First-principles data

When calcium aluminum nitride (Ca3Al2N4) [C2/c, monoclinic] (+2% uniaxial deformation along [001]) is calculated with HSE06@PBE, the calculated VBM–CBM gap is 4.08 eV.
When indium pyrosilicate (In2Si2O7) [C2/m, monoclinic] (+2.4% uniaxial deformation along [100]) is calculated with DFT-LDA, the calculated min. direct gap is 2.782 eV.
We ran DFT (PBEsol) on HgSnSeTe [P4/mmm] (remark: doubtful: it includes the strain energy of another functional's geometry) and found that its formation energy from the elements is -0.22 eV per atom.
We ran DFT (PBE) on manganese cadmium zinc oxide (MnCd2ZnO4) [P3m1, trigonal] and found that its magnetic moment is 0.60 μ_B/atom.
We ran r2SCAN+rVV10 on GST-124 (GeSb2Te4) [R3m, rhombohedral] and found that its min. optical phonon freq. at Γ (imag. as negative) is 34.00 cm-1.
We ran GW (G0W0 from PBEsol) on TiSiC2 [P3m1, trigonal] (+1.5% biaxial strain parallel to (0001)) and found that its calculated min. direct gap is 1.898 eV.
When tin cadmium sulfide (SnCdS2) [P4/mmm, tetragonal] is calculated with DFT (PBEsol), the min. optical phonon freq. at Γ (imag. as negative) is 50.90 cm-1.
When mercury phosphide (Hg2P3) [C2/m, monoclinic] is calculated with DFT (PBE), the average volume per atom is 23.6 Å³/atom.
When CoNi5O6 [P-3m1] (-1.2% biaxial strain in the (0001) plane) is calculated with PET-OMat-S (machine-learned potential), the total energy per atom referenced to zero strain is 2.541 meV per atom and the avg. in-plane stress (+ = tension) is -3.596 GPa.
When ordered Si0.5Ge0.5 [Pmma, orthorhombic] (+1.2% biaxial strain parallel to (100)) is calculated with r2SCAN+rVV10, the calculated min. direct gap is 0.752 eV.
When In4Al4P4Sb3As [R3m, rhombohedral] (+1% biaxial strain parallel to (0001)) is calculated with PET-MAD-S 1.6 (machine-learned potential), the total energy per atom referenced to zero strain is 1.987 meV per atom and the avg. in-plane stress (+ = tension) is 1.201 GPa.
We ran DFT (PBE) on W2SeO9 [P4/mmm, tetragonal] (under an applied pressure of 4.5 GPa) (remark: doubtful) and found that its density of states N(E) averaged over approximately EF ± 0.4 eV is 0.286 states/eV per atom.
We ran DFT (PBE) on magnesium copper arsenide (Mg3Cu3As4) [P-43m, cubic] (+3% biaxial strain parallel to (001)) and found that its average volume per atom is 21.0 Å³/atom.
When aluminium thiophosphate (AlPS4) [I222, orthorhombic] is calculated with rev-vdW-DF2, the average volume per atom is 24.1 Å³/atom. As measured, AlPS4 (P222) has a volume of 23.99 Å³/atom (diffraction).
We ran rigid-ion Morse (force field) on BaSrZrSnO6 [F-43m, cubic] (+3% uniaxial deformation along [001], cell otherwise fixed) and found that its total energy per atom referenced to zero strain is 11.20 meV per atom and its uniaxial stress (tension positive) is 7.961 GPa.
We ran MACE-MPA-0 (machine-learned potential) on CaCeCuO4 [Aem2] (+1% biaxial strain in the (001) plane) and found that its total energy per atom referenced to zero strain is 1.330 meV per atom and its avg. in-plane stress (+ = tension) is 1.629 GPa.
When diantimony triselenide (Sb2Se3) [Pnma, orthorhombic] (+1.5% uniaxial deformation along [010]) is calculated with HSE06@PBE, the calculated VBM–CBM gap is 1.19 eV. In the lab, unstrained Sb2Se3 (Pnma) shows a band gap of 1.18 eV (298 K).
When barium nickel silver oxide (Ba2Ni3AgO6) [Fmmm, orthorhombic] is calculated with PBE+U, the largest single-site spin moment (m_max) is 1.660 μ_B.
When indium scandium oxide (InSc3O6) [Cm, monoclinic] is calculated with DFT (PBEsol), the first-shell ⟨d⟩ at the Sc site is 2.088 Å.
When Nb2O5 [Pbam] (+1% uniaxial strain along [010]) is calculated with r2SCAN meta-GGA (remark: doubtful), the harmonic average of the effective mass of holes over crystal directions is 3.828 mₑ.
When potassium cadmium phosphide (K4CdP2) [R-3m, rhombohedral] (+0.8% uniaxial deformation along [11-20]) is calculated with SevenNet-l3i5 (machine-learned potential), the total energy per atom referenced to zero strain is 0.168 meV per atom and the uniaxial stress (tension positive) is 0.182 GPa.
When rubidium vanadium sulfide (Rb4VS4) [P-43m, cubic] (+2% biaxial strain parallel to (110)) is calculated with revPBE, the magnetic moment is 0.11 μ_B/atom.
When a 2D slab of SbBiSeTe2 is calculated with PET-OMAD-S (machine-learned potential), the formation energy from the elements is -0.22 eV per atom.
We ran SevenNet-0 (machine-learned potential) on lithium niobium osmium oxide (Li2NbOsO6) [R3, rhombohedral] (remark: without LO-TO splitting) and found that its highest phonon wavenumber at q = 0 (without LO–TO splitting) is 751 cm-1.
We ran DFT (PBEsol) on In4Te2SeS [Fmm2, orthorhombic] and found that its calculated VBM–CBM gap is 0.00 eV.
We ran DFT (PBE) on MgZnO2 [R3m] (-2.25% biaxial strain in the (10-10) plane) and found that its electron effective mass is 0.25 mₑ.
We ran GFN1-xTB (tight binding) on Al4PAs3 [Pmm2] and found that its average volume per atom is 21.5 Å³/atom.
When Ga2AlN3 [P3m1] (at 6 GPa) is calculated with PW91, the harmonic average of the effective mass of holes over crystal directions is 0.633 mₑ.
When Hf3CN2 [P-3m1, trigonal] (+1% uniaxial deformation along [0001]) is calculated with DFT-LDA, the density of states N(E) averaged over approximately EF ± 0.2 eV is 0.265 states/eV per atom, the total energy per atom referenced to zero strain is 1.291 meV per atom and the uniaxial stress (tension positive) is 3.843 GPa.
We ran SevenNet-l3i5 (machine-learned potential) on CsCl-type ruthenium monoaluminide (-1.2% uniaxial deformation along [001]) and found that its min. optical phonon freq. at Γ (imag. as negative) is 237.5 cm-1.
We ran revPBE on cesium sodium tantalum oxide (CsNaTa2O6) [P4/mmm, tetragonal] and found that its calculated min. direct gap is 2.296 eV.
When PbZr3O4F6 [Fm-3m] (at 4 GPa) is calculated with HSE06@PBE, the calculated min. direct gap is 4.968 eV.